According to PET-OMat-S (machine-learned potential), Pt$_3$CrSe$_8$ (space group P2/m, #10) (remark: doubtful: it includes the strain energy of another functional's geometry) has a formation energy of -0.39 eV per atom.

According to LDA, a neutral Sn interstitial in SnTiSe$_4$ (space group P3m1, #156) (24-atom host supercell) (remark: doubtful) has a net spin moment of the cell of 0.001 μB.

At the PBE level, the (11-20) surface of YSi2 (space group P6/mmm) (10.2 Å film) (remark: doubtful: it includes the strain energy of another functional's geometry) shows a surface energy of 0.57 J/m².

According to PET-MAD-S 1.6 (machine-learned potential), Ga$_5$P$_3$As$_2$ (space group R3m, #160) has a bulk modulus of 72 GPa.

According to PBEsol, In substituting for Al (10-fold site) in RuCuAl4 (space group R-3m) (1 in 16) has a density of states within about 0.4 eV of the Fermi level of 0.396 states/eV per atom.

According to r2SCAN, aluminum nitride (space group F-43m, #216) has a volume of 10.4 Å³ per atom. Experimentally, AlN (P63mc) has a volume of 10.43 Å³/atom (diffraction).

According to MS2, NbRu2Al (space group Fm-3m) has a density of states within about 0.4 eV of the Fermi level of 0.072 states/eV per atom.

According to vdW-DF-cx, rock-salt silver(I) chloride (space group Fm-3m, #225) has a volume of 20.9 Å³ per atom. In the lab, AgCl (Fm-3m) shows a volume of 21.33 Å³/atom (diffraction).

According to rev-vdW-DF2, Sn2S3Se (space group C2/m) has a calculated band gap of 0.69 eV.

According to rev-vdW-DF2, the GeC$_5$(11-20) surface (space group P3m1, #156) (6.9 Å thick) (remark: doubtful: it includes the strain energy of another functional's geometry) has a surface energy of 1.33 J/m².

According to PBEsol, a neutral Cd interstitial in Cd$_3$Sc (space group P6$_3$/mmc, #194) (24-atom host supercell) has a density of states within about 0.4 eV of the Fermi level of 0.513 states/eV per atom.

At the HSE06@PBE level, Hf3ZrO8 (space group Amm2) shows a calculated widest gap near the Fermi level of 6.394 eV and a calculated gap between filled and empty levels of 6.394 eV.

At the PBE+D3(BJ) level, a nanosheet of Ga$_2$TeSe (space group R3m, #160) (2-layer) shows a hole mass (harmonic mean over directions) of 0.206 m_e.

At the PBE+D3(BJ) level, a nanosheet of HfSTe (space group P3m1, #156) (4-layer) (remark: doubtful) shows a work function of 4.63 eV.

According to r2SCAN, a neutral Mo vacancy defect (site 1 of 5) in Mo$_7$WN$_8$ (space group Pmm2, #25) (32-atom host supercell) has a mean outward shift of the defect site's first shell of neighbours of 0.041 Å and a largest shift of a host atom of 0.192 Å.

At the PBE level, rock-salt InN (space group Fm-3m) shows a volume of 13.0 Å³ per atom. Measurements on InN (P63mc) find a volume of 15.39 Å³/atom (diffraction).

At the PBE level, Ta at a substitutional site in niobium metal (1 out of 32) shows a lattice constant a of 3.308 Å, a mean distance from the doped site to its 8 nearest neighbours of 2.875 Å and a change in volume per atom of 0.038 %.

At the r2SCAN level, Si$_7$C (space group P-1, #2) shows a lattice constant a of 3.647 Å, a lattice constant b of 6.369 Å and a lattice constant c of 12.14 Å.

According to PBE, AuAl (space group P21/m) has a shortest distance between two atoms of 2.624 Å.

According to PBE+D3(BJ), SnTiS$_2$Se$_2$ (space group P2/m, #10) has a mean spacing of the layers of 5.783 Å.

At the PBEsol level, a neutral Ba interstitial in NbTiBa$_2$O$_6$ (space group P4/mmm, #123) (relative to the pure elements, supercell of 30 atoms) (remark: doubtful) shows a formation energy of 10.46 eV.

According to HSE06@PBE, the (0001) surface plane of low quartz (silicon dioxide) (7.3 Å thick) has an ionization potential of 9.87 eV. Experimentally, SiO2 (amorphous) has an ionisation energy of 9.4 eV.

According to vdW-DF-cx, NbWS3Te (space group Pmm2) has a formation energy of -0.93 eV per atom.

At the MACE-MPA-0+D3(BJ) (machine-learned potential) level, the rhombohedral perovskite lanthanum gallate(11-20) surface (8.3 Å thick) shows a surface energy of 1.35 J/m².

At the LDA level, the MoNaO$_2$(11-20) surface (space group R-3m, #166) (7.1 Å thick) shows a density of states within about 0.2 eV of the Fermi level of 0.295 states/eV per atom.

At the r2SCAN+rVV10 level, Mn incorporated on the Cd sublattice (next to 4 S) in Cd$_4$S$_3$Se (space group Pmm2, #25) (1 out of 16) shows a net spin moment of the cell of 5 μB and a largest spin moment on one atom of 4.241 μB.

At the revPBE level, the (11-20) surface of TaSiC2 (space group P3m1) (9.7 Å film) (remark: doubtful: it includes the strain energy of another functional's geometry) shows a surface energy of 1.69 J/m².

According to WC, B11 ZrAg (space group P4/nmm) has a density of states within about 0.4 eV of the Fermi level of 0.565 states/eV per atom.

At the PBEsol level, the SnCdSb$_2$(11-20) surface (space group P3m1, #156) (4.6 Å thick) shows an electron affinity of 4.11 eV.

According to PBE+D3(BJ), MoTaS$_4$ (space group P-6m2, #187) (-1.2% biaxial strain in the (0001) plane) (remark: doubtful) has a density of states within about 0.4 eV of the Fermi level of 0.324 states/eV per atom.

According to PBE, the (110) surface of 3C-SiC (space group F-43m) (10.8 Å film, hydrogen-capped) has a calculated band gap of 1.81 eV. Measurements on bulk SiC (F-43m) find a band gap of 2.3 eV.

According to PBE, Se incorporated on the P sublattice in Fe$_4$LaP$_{12}$ (space group Im-3, #204) (1 out of 24) has a lattice constant a of 7.852 Å, a mean distance from the doped site to its 4 nearest neighbours of 2.389 Å and a change in volume per atom of 0.974 %.